Simulation summary

1. Ga4TeSeS2 (P3m1), superlattice, 1/1 stacking: optPBE-vdW average electron effective mass 0.16 m_e
2. USi2 (I41/amd): optB86b-vdW (remark: doubtful: it includes the strain energy of another functional's geometry) ΔHf -0.27 eV per atom [experiment: formation enthalpy -128.1 kJ/mol (tellurium reaction calorimetry)]
3. ordered NbSe0.5S0.5 (Pmm2), superlattice, 1/1 stacking: DFT-r2SCAN mean Se–neighbor distance (6 nearest neighbors) 2.676 Å
4. Hf2CdC (Cmcm): PET-OMat-S (machine-learned potential) ΘD (elastic) 330.2 K
5. rutile SnO2 (P42/mnm): AM05 (remark: doubtful: it includes the strain energy of another functional's geometry) ΔHf -1.53 eV per atom [experiment: formation enthalpy -581 kJ/mol (tetragonal, 293 K)]
6. hexagonal NbB2: rVV10 near-Fermi-level density of states (DOS, window half-width ≈ 0.4 eV) 0.349 states/eV per atom
7. CaLaCu2Si2Ge2 (Amm2), superlattice, 1/1 stacking: DFT-r2SCAN near-Fermi-level density of states (DOS, window half-width ≈ 0.4 eV) 0.303 states/eV per atom
8. Cu4NiAg (Amm2): vdW-DF-cx (remark: doubtful: it includes the strain energy of another functional's geometry) ΔHf 0.09 eV per atom
9. FeReAu2Ga4 (P2/m), superlattice, 2/2 stacking: DFT-HSE06 theoretical band gap 0.00 eV
10. MoCoRhGa (P4/nmm), superlattice, 1/1 stacking: PBEsol+DMFT maximum long-time d-shell magnetic moment in the paramagnetic phase 0.452 μB, largest instantaneous d-shell magnetic moment 1.778 μB, quasiparticle mass renormalisation 1.521
11. ZrTiMn2Co2Ga2 (P-4m2), superlattice, 1/1 stacking: DFT-PBEsol volumetric mass density 8.150 g cm⁻³, avg. NN distance rNN 2.538 Å, a 4.174 Å, unit-cell parameter c 5.920 Å, mean Ti–neighbor distance (8 nearest neighbors) 2.520 Å, mean Zr–neighbor distance (8 nearest neighbors) 2.598 Å
12. Hf2ZrGeN4O2 (P4mm), 1 + 1 superlattice: BLYP theoretical band gap 0.00 eV